According to PET-MAD-S 1.6 (machine-learned potential), Ba4P2O (Cmce) (-1% biaxial strain in the (001) plane) has a volume per atom of 31.5 Å³/atom. According to PET-OMat-S (machine-learned potential), Ba2MnZn2Sb2O2 (I4/mmm) has an incompressibility of 51 GPa. At the DFT (PBEsol) level, Na3MoO3F3 (R3) (-4.5% biaxial strain in the (0001) plane) shows a volume per atom of 12.6 Å³/atom. In the lab, unstrained Na3MoO3F3 (R3) shows a volume of 13.31 Å³/atom (diffraction). According to rVV10, ordered Ga0.875Al0.125S (P3m1, trigonal) (-1% axial strain in the [11-20] direction) has a calculated direct band gap of 1.292 eV. At the DFT (LDA) level, NiPt2Cu (Pmmm) shows a magnetization M of 0.27 μB per atom. According to PET-OMat-S (machine-learned potential), Bi1 Cl1 Sr2 (R-3m, rhombohedral) has an incompressibility of 20 GPa. At the TM level, Hf4PdHg (P4/mmm) shows a density of states within about 0.2 eV of the Fermi energy of 0.654 states/eV per atom. According to hybrid DFT (HSE06), Pb2 S1 Sn1 Te2 (P3m1, trigonal) has an electron band mass of 0.15 m₀. According to DFT (PBEsol), WIr2Cu (I4/mmm) has an orientationally averaged ρλ figure of merit of 10.06 10⁻¹⁶ Ω m², a product of resistivity and electron mean free path in the ab plane of 12.41 10⁻¹⁶ Ω m², a ρ_0λ along c of 7.305 10⁻¹⁶ Ω m², a Voigt-Reuss-Hill Poisson ratio ν_VRH of 0.318, a speed of sound (longitudinal, polycrystalline) of 5.165 km s⁻¹ and a transverse elastic wave velocity in the polycrystal of 2.671 km s⁻¹. According to vdW-DF-cx, Au8 Ta1 Zr1 (Cmmm, orthorhombic) (remark: doubtful: it includes the strain energy of another functional's geometry) has an E_form of -0.16 eV per atom. According to PET-OMAD-S (machine-learned potential), Au1 Sb2 (Pnnm, orthorhombic) has an E_form of -0.05 eV per atom. Measurements on Au1 Sb2 (Pa-3) find a formation enthalpy of -19.5 kJ/mol (298 K). According to DFT (LDA), O3 V1 (P6322, hexagonal) (remark: doubtful: the run may have ended in a false, metastable or unconverged electronic or spin state) has a magnetization M of 0.00 μB per atom. According to DFT (r2SCAN), Ca1 Mg5 Se6 (C2/m, monoclinic) (under 8 GPa) has an a of 6.575 Å, a cell length b of 11.39 Å, a c of 6.572 Å, a mass per unit volume of 4.548 g/cm^3, an average nearest-neighbor distance of 2.628 Å and a minimum distance from Mg to its nearest neighbors of 2.586 Å. According to DFT (LDA), LiNbRhTl (F-43m) has a volume per atom of 15.4 Å³/atom. According to hybrid DFT (HSE06), Mo2 Nb5 V1 (C2, monoclinic) has a density of states within about 0.2 eV of the Fermi energy of 0.734 states/eV per atom. At the DFT (PBEsol) level, GaAl3N3P (Cm) (+1.5% biaxial strain in the (010) plane) shows a lowest zone-center optical phonon frequency (negative if imaginary) of 134.5 cm^-1.